Na3SbSeS3 in R3m, Sn-for-Sb substitution (SnSb), substitution level 1/4 / PW91 (remark: doubtful: it includes the strain energy of another functional's geometry) / ΔE_sub 0.03 eV
Al5P3As2 in Imm2, (100) surface, 5.9 Å film / PBE+D3(BJ) / E_vac − E_VBM 5.30 eV
magnesium metagermanate ilmenite / DFT (PBE) (remark: doubtful: the cell isn't fully relaxed) / volume 10.3 Å^3/atom; vs experimental value: volume = 9.67 Å³/atom (diffraction)
LuAl3 in P63/mmc, (0001) surface, 6.9 Å film / DFT (r2SCAN) / ⟨dNN⟩ 2.794 Å / film thickness t from the outermost nuclear positions 4.621 Å / minimum distance between any two atoms 2.640 Å
In6PAs5 in Cm, neutral As-site vacancy (VAs) (site 5 of 5), relative to the pure elements, supercell of 36 atoms / PET-MAD-S 1.6 (machine-learned potential) / energy of formation 2.63 eV
V6FeNi in Pm-3, Ga-for-Fe substitution (Ga_Fe), substitution level 1/4 / WC / DOS within ~0.4 eV of EF 1.130 states/eV per atom
Ga3Sc2AlN6 in P31m / MACE-MPA-0 (machine-learned potential) / volume 12.4 Å^3/atom
Hf4S4TeSe3 in P1 / SevenNet-l3i5 (machine-learned potential) (remark: doubtful: it includes the strain energy of another functional's geometry) / E_f -1.39 eV/atom
SiGe in Iba2 / rVV10 (remark: doubtful: it includes the strain energy of another functional's geometry) / mixing energy relative to Si and Ge in the Ia-3 structure 41.83 meV/atom
Zn5SSe2Te2 in R3m, (11-20)-oriented surface, thickness t = 6.2 Å / DFT (LDA) / E_vac − E_VBM 5.66 eV
tetragonal strontium hafnate, (100)-oriented surface, thickness t = 11.4 Å / DFT (PBEsol) / surface energy σ 1.31 J m-2
Mg2Zn3S4Se in Cm, neutral Mg-site vacancy (VMg) (next to 3 S and 1 Se), calculated in a cell of 30 atoms / r²SCAN+D4 (remark: doubtful: the moment doesn't fit the electron count, so bands are partly filled on this k-mesh) / calculated widest gap in the density of states around EF 2.466 eV / calculated electronic gap between occupied and empty levels 0.000 eV